## S (P3221), I substituting for S, 1 in 27
PBE0 results
remark: doubtful
calculated maximum bandgap in the neighbourhood of the Fermi energy: 1.990 eV
experiment: undoped S (orthorhombic, Fddd): band gap 2.6 eV

## hexagonal rhenium diboride (P6₃/mmc, hexagonal)
AM05 results
N(E) within ~0.4 eV of EF: 0.219 states/eV per atom

## NaCl-type tin monotelluride
PBEsol results
mean atomic volume: 30.9 Å3/atom
experiment: volume 31.55 Å³/atom (diffraction)

## CuGaGe2O6 (R3), neutral Ge vacancy (site 1 of 2), 40-atom cell
LDA results
average nearest-neighbor outward relaxation at the defect site: 0.112 angstrom
maximum change in position of a host atom: 0.750 angstrom

## (101̄0)-oriented CrMnTe₂ surface (P3̄m1, trigonal), thickness t = 14.2 Å
PBE results
N(E) within ~0.2 eV of EF: 0.546 states/eV per atom
spin polarisation near the Fermi level: -1.23 %
maximum site-projected spin moment: 4.137 μ_B

## (112̄0)-oriented ordered W₀.₅Mo₀.₅N surface (P6₃/mmc, hexagonal), thickness t = 4.2 Å
LDA results
surface energy: 2.87 J m-2

## clausthalite (lead(II) selenide), (001) face, thickness t = 12.4 Å
revPBE results
electron affinity χ: 3.21 eV
experiment: PbSe (Fm-3m): electron affinity 4.2 eV

## ordered In₀.₅Ga₀.₂₅Al₀.₂₅Sb (Pmm2, orthorhombic)
r2SCAN results
bulk modulus: 50 GPa